crystal; symmetry; system; functional; remark; result; observed
NbRu3; Pm-3m; on the lattice of NbNi3; MS1; -; "DOS near EF (about ±0.2 eV) 0.813 states/eV per atom; mean carrier speed at the Fermi energy 6.419 10⁵ m/s"; -
Ga2InSb2; P-3m1; -; OFR2; -; formation energy 0.01 eV atom⁻¹; -
orthorhombic Mg2Cd3S4Se; Imm2; at the lattice parameters of Mg2Zn3S4Se; r2SCAN; without LO-TO splitting; highest Γ-point phonon frequency 446 cm^-1; -
orthorhombic CoAs; Pnma; -; HSE06; -; formation energy -0.10 eV atom⁻¹; formation enthalpy = -13.6 kcal/mol (CoP type, 298 K)
orthorhombic Cs2SI2Cl2Br2; Fmmm; -; r2SCAN+D3(BJ)-ATM; doubtful; "mean electronic dielectric constant ε∞ 6.039; directionally averaged long-wavelength refractive index 2.457"; -
hexagonal NiO2; P63mc; biaxial ε∥ = -0.75%, (0001) plane; r2SCAN+D3(BJ); without LO-TO splitting; highest Γ-point phonon frequency 702 cm^-1; -
orthorhombic TaPd2; Immm; biaxial ε∥ = -2.25%, (100) plane; HSE06; -; volume per atom 15.5 Å³/atom; unstrained TaPd2 (Immm): volume = 15.36 Å³/atom (diffraction)
tetragonal SrMn2Sn2; I4/mmm; -; LDA; -; "DOS near EF (about ±0.2 eV) 0.547 states/eV per atom; largest atomic spin magnetic moment 3.141 Bohr magnetons"; -